ScTiZr6Cu4 (I4mm), +1.2% biaxial strain in the (001) plane | DFT (PBEsol) | wavenumber of the lowest-lying optical phonon at the Brillouin zone centre (negative if imaginary): 72.18 cm-1
Ni2CuAl3 (Cmmm), at 10 GPa | EAM (force field) | average volume per atom: 12.4 A^3/atom
PbZn3S4 (P-43m) | GW (G0W0@HSE06) | calculated energy band gap: 2.14 eV
Ca4Ni (Pm-3m) | r²SCAN-L | average volume per atom: 34.1 A^3/atom
Si6C3Sn2Ge (Fmm2) | sX-LDA | calculated energy band gap: 0.00 eV
HfPt2Se5Te (Cm) | r²SCAN+D3(BJ) (remark: doubtful) | direction-averaged hole mass mh (harmonic mean): 0.716 m_0
Sr2AuAl (R3m) | rev-vdW-DF2 | density of states within about 0.2 eV of the Fermi energy: 0.869 states/eV per atom | mean Fermi speed: 3.521 10⁵ m/s
BaAuIn3 (I4mm), -2% biaxial strain in the (110) plane | PET-MAD-S 1.6 (machine-learned potential) (remark: without LO-TO splitting) | highest-frequency Γ mode without LO–TO splitting: 161 cm-1
TiGeAs (P4/nmm) | r2SCAN meta-GGA | ΔHf: -0.59 eV atom⁻¹
Hf2SnS6 (P-3m1), at 1 GPa | DFT-LDA | average volume per atom: 20.6 A^3/atom
orthorhombic lanthanum lutetium oxide, -1% biaxial strain in the (001) plane | r2SCAN meta-GGA | largest Lu–ligand distance in the first coordination shell: 2.209 angstrom | out-of-plane strain ε⊥ for the (001) orientation: 0.849 %
LaPd4Ag2 (I4/mmm) | PET-OMAD-S (machine-learned potential) | wavenumber of the lowest-lying optical phonon at the Brillouin zone centre (negative if imaginary): 67.14 cm-1
YGa2Ge2 (P-3m1) | r2SCAN meta-GGA | intrinsic resistivity at 300 K: 24.3 μΩ·cm
InAl4P4Sb (R3m) | r2SCAN meta-GGA | length of lattice vector a: 4.028 angstrom | c-axis length: 49.43 angstrom | crystallographic density Dx: 3.359 g/cc | mean NN distance: 2.402 angstrom | minimum distance from P to its nearest neighbors: 2.356 angstrom | largest P–ligand distance in the first coordination shell: 2.511 angstrom
K2TeI4 (I4/mmm) | BEEF-vdW | Debye temperature (elastic): 98.76 K
ordered Sc0.5Ga0.5N (R-3m), -2% uniaxial strain along [0001] | r2SCAN meta-GGA | average κL at room temperature: 13.76 W/m-K | κph(300 K) perpendicular to the c axis: 14.40 W/m-K | lattice thermal conductivity κL along c at room temperature: 12.48 W/m-K | isotopically pure lattice thermal conductivity κ_pure at room temperature, averaged over x, y and z: 13.86 W/m-K
BaCaGeBi (Pmmm), on the lattice of BaCaSnBi | r2SCAN meta-GGA | density of states within about 0.2 eV of the Fermi energy: 0.478 states/eV per atom | mean Fermi speed: 7.891 10⁵ m/s
rhombohedral KNbO3 (R3m), +1.5% uniaxial strain along [1-100], other dimensions held | DFT (PBEsol) (remark: without LO-TO splitting) | highest-frequency Γ mode without LO–TO splitting: 568 cm-1 [experimental value: unstrained KNbO3 (R3m): highest zone-centre phonon 600 cm⁻¹ (A1(TO) frequency)]
BaYNi2Si2 (P4mm) | HSE06 hybrid DFT (remark: doubtful: it relaxed to a cell whose proportions differ from the given one's by over 8%) | bulk modulus K: 29 GPa
MoNb2CN2 (I4/mmm) | GAM | density of states within about 0.2 eV of the Fermi energy: 0.513 states/eV per atom
WPd2 (Immm), +1% biaxial strain in the (001) plane | r²SCAN+D3(BJ) | calculated energy band gap: 0.00 eV
NaEuS2 (R-3m) | DFT (PBEsol) | average volume per atom: 23.0 A^3/atom
InGa2Ge (R-3m) | DFT (PBEsol) | ρ0λ along c: 7.116 10⁻¹⁶ Ω m²
LiTaIrAl (F-43m), +4.5% biaxial strain in the (001) plane, other dimensions held | r2SCAN meta-GGA (remark: without LO-TO splitting) | highest-frequency Γ mode without LO–TO splitting: 415 cm-1